First-principles data

We ran PET-MAD-S 1.6 (machine-learned potential) on the (001) surface plane of N4 Ta1 Zr4 [I4/m, no. 87] (6.9 Å thick film) and found that its surface energy is 1.76 J/m².
We ran mTASK on Co1 Cu1 Ni2 [I4/mmm, no. 139] and found that its net magnetic moment is 0.88 μB per atom.
We ran GGA-PBEsol on a thin (010)-oriented layer of La2 Se1 Sn1 (roughly 12 angstroms thick, using the ordered phase's crystallographic axes, outermost lanthanum atoms replaced by yttrium) and found that its density of states within about 0.2 eV of the Fermi level is 0.505 states/eV per atom.
We ran GGA-PBEsol on the (11-20) surface plane of Co3 Fe3 Ni1 [R3m, no. 160] (4.9 Å thick film) and found that its net magnetic moment is 2.00 μB per atom.
When the (100) surface plane of Co1 Ge2 Ru1 Y1 [I-4m2, no. 119] (4.0 Å thick film) is calculated with GGA-PBEsol, the density of states within about 0.2 eV of the Fermi level is 0.894 states/eV per atom and the spin polarisation near the Fermi level is -33.06 %.
We ran HSEsol on the (11-20) surface plane of Ac1 Cs1 S2 [R-3m, no. 166] (4.4 Å thick film) and found that its computed smallest direct gap is 3.438 eV.
We ran vdW-DF3-opt1 on TaPt2Se5Te [Cm] and found that its density of states within about 0.4 eV of the Fermi level is 0.330 states/eV per atom.
We ran HISS on the (11-20) surface plane of Ge1 La2 Ni2 Si1 [P-6m2, no. 187] (6.1 Å thick film) and found that its computed band gap is 0.00 eV.
We ran r²SCAN on Ti2ZnN [P63/mmc] and found that its lattice constant a is 3.004 Å, its lattice constant c is 13.31 Å, its density is 5.589 g/cm³, its mean distance to the nearest neighbour is 2.251 Å and its shortest distance between two atoms is 2.067 Å.
When platinum-site nickel (4-fold site) in Ga4 Pt3 Y2 Zn1 [C222, no. 21] (1 out of 9) is calculated with MS-PBEl, the density of states within about 0.4 eV of the Fermi level is 0.480 states/eV per atom.
We ran optPBE-vdW on the (100) surface plane of Ni4 Sb2 Y1 [P42/mnm, no. 136] (11.1 Å thick film) (remark: doubtful: it includes the strain energy of another functional's geometry) and found that its surface energy is 1.23 J/m².
We ran WC on the (110) surface plane of Bi1 In1 Mg1 [F-43m, no. 216] (12.4 Å thick film) and found that its work function is 3.71 eV.
We ran GGA-PBEsol on Ge4 Ni1 Pt3 Rh4 [P-43m, no. 215] and found that its volume is 15.3 Å³ per atom.
Experiment gives WTe2 (1T' monolayer, Pmn21) a band gap of 0.06 eV (monolayer, film, doped, ARPES). We ran PBE0@PBE on 2H-WTe2 [P63/mmc] and found that its computed band gap is 1.88 eV.
We ran r²SCAN on Al1 Li2 Pd6 Pt3 [C2/m, no. 12] and found that its volume is 14.4 Å³ per atom.
When the (100) surface plane of Ni3Al (trinickel aluminide) [Pmmn, no. 59] (8.1 Å thick film) is calculated with r2SCAN+rVV10, the surface energy is 2.38 J/m².